Within revPBE+D3(BJ), a sheet of antimony(III) selenide is found to have an electron affinity of 4.66 eV.
Within PBE, RbLaSi₄ (C222₁) (remark: doubtful: it includes the strain energy of another functional's geometry) is found to have a formation energy of -0.16 eV per atom.
iron diantimonide (010) (Pnnm) (16.3 Å thin film) was studied in WC, where its density of states within about 0.2 eV of the Fermi level equals 0.870 states/eV per atom, its spin polarisation near the Fermi level equals -35.49 % and its largest spin moment on one atom equals 2.000 μB.
The (0001) surface of C40 VSi2 (P6222) (4.2 Å film) was studied in LDA (remark: doubtful: it includes the strain energy of another functional's geometry), where its surface energy equals 2.47 J/m².
Within r2SCAN, Co substituting for Ru in hcp Ru (P63/mmc) (6.25% Co) is found to have a density of states within about 0.4 eV of the Fermi level of 0.888 states/eV per atom.
Within PBE+D3(BJ), ordered In₀.₆Al₀.₄As₀.₄Sb₀.₆ (100) (Imm2) (4.4 Å thin film) is found to have an electron affinity of 3.90 eV.
The point defect Si(Sn) in inverse spinel dizinc stannate (Imma) (1 in every 4 substituted) was studied in PBE, where its lattice constant a equals 6.030 Å, its lattice constant b equals 6.195 Å, its lattice constant c equals 8.719 Å, its mean distance from the doped site to its 6 nearest neighbours equals 1.863 Å and its change in volume per atom equals -4.160 %.
The neutral point defect V(S) (next to 3 Bi) in a sheet of SnBiSbS₄ (28 atoms per supercell) was studied in PBE0@PBE (remark: doubtful), where its electron affinity equals 4.67 eV.
Within PET-OMAD-S (machine-learned potential), SnGeSiN₄ (Cc) is found to have a bulk modulus of 181 GPa.
Ti₄Al₂CN (112̄0) (P3̄m1) (4.5 Å thin film) was studied in r2SCAN, where its density of states within about 0.2 eV of the Fermi level equals 0.739 states/eV per atom.
Within PBEsol, NbCd₃ (111) (Pm3̄m) (12.2 Å thin film) is found to have a work function of 4.16 eV.
Within r2SCAN, CsCl-type caesium iodide (110) (Pm3̄m) (6.4 Å thin film) (remark: doubtful: it includes the strain energy of another functional's geometry) is found to have a surface energy of 0.13 J/m².
The point defect N(O) in ordered BaZr₀.₅Ti₀.₅O₃ (Fm3̄m) (doped with 16.7% nitrogen) was studied in mBJ, where its net spin moment of the cell equals 1 μB and its largest spin moment on one atom equals 0.739 μB.
Within HSE06, the point defect Mo(Ir) in a sheet of CoIrCl₆ (1 in every 4 substituted) is found to have an electron affinity of 5.22 eV.
GeBiSbTe₄ (Pm) was studied in HSE06@PBE (remark: doubtful: the step to a band edge, which was taken from another method's bands, may not hold here), where its theoretical smallest direct gap equals 0.486 eV. Experiment gives GeBiSbTe4 (trigonal, R-3m) a band gap of 0.2 eV.
Li₂CuAgGa₄S₈ (Amm2) was studied in PBEsol, where its density equals 3.779 g/cm³, its mean distance to the nearest neighbour equals 2.321 Å, its lattice constant a equals 7.466 Å, its lattice constant b equals 7.457 Å, its lattice constant c equals 11.38 Å and its mean distance from Cu to its 4 nearest neighbours equals 2.303 Å.
Within PBEsol, Rh2Sn (Pnma) is found to have a volume of 15.5 Å³ per atom. In experiments on it, the volume is 15.94 Å³/atom (diffraction).
RuNiAl₂ (P4/mmm) was studied in MACE-MPA-0 (machine-learned potential), where its volume equals 12.9 Å³ per atom.
Within SevenNet-0 (machine-learned potential), BaSrTiNbO₆ (Pmmm) is found to have a volume of 13.4 Å³ per atom.
Within PBE, the point defect Cu(Ni) in IrNiAs (P4/nmm) (doped with 12.5% copper) (remark: doubtful: the average over energy may be far from the value at the Fermi level itself, and can even change the other way) is found to have a density of states within about 0.4 eV of the Fermi level of 0.356 states/eV per atom.
ordered W₀.₅Mo₀.₅Si₂ (100) (C2/m) (11.8 Å thin film) was studied in PBEsol, where its work function equals 4.51 eV.
Within LDA, a sheet of 3R-molybdenum(IV) telluride (R3m) (1-layer slab) is found to have an electron affinity of 3.94 eV. When MoTe2 (P63/mmc) is measured, the electron affinity is 4.14 eV (film, 5.6 nm, UPS valence edge combined with the Tauc gap).
Within PBE, MnP-type nickel monosilicide (001) (Pnma) (13.7 Å thin film) is found to have a theoretical band gap of 0.00 eV. In experiments on bulk NiSi (Pnma), the band gap is 0 eV (a metal, no gap).
A sheet of lead monoxide was studied in PBE, where its ionization potential equals 4.67 eV.
Within r2SCAN, 3C-carborundum is found to have a volume of 10.4 Å³ per atom. When it is measured, the volume is 10.35 Å³/atom (diffraction).
Within LDA (VWN), a (11-20) film of HfSn (thickness t ≈ 8 Å) is found to have a density of states within about 0.2 eV of the Fermi level of 0.519 states/eV per atom.
The point defect Pb(Al) (site 1 of 2) in GaAl₅N₆ (P31m) (1 in every 15 substituted) was studied in PBEsol (remark: doubtful: it includes the strain energy of another functional's geometry), where its substitution energy equals 6.47 eV.
zinc-blende AlP (F-43m) was studied in PBEsol, where its highest zone-centre vibration of the computed cell equals 433.8 cm⁻¹.
Within r2SCAN+rVV10, YInV₂O₈ (I4̄) (remark: doubtful: it includes the strain energy of another functional's geometry) is found to have a formation energy of -2.81 eV per atom.
PtNi₂ (100) (Immm) (5.3 Å thin film) was studied in vdW-DF-C09, where its net magnetic moment equals 0.64 μB per atom.
Within PBE+D3, a sheet of ordered SnSe₀.₂₅S₁.₇₅ (P3m1) (1-layer slab) (remark: doubtful) is found to have an ionization potential of 6.62 eV.
The (11-20) surface of AgIn (P3m1) (9.4 Å film) was studied in rSCAN (remark: doubtful), where its density of states within about 0.2 eV of the Fermi level equals 0.288 states/eV per atom.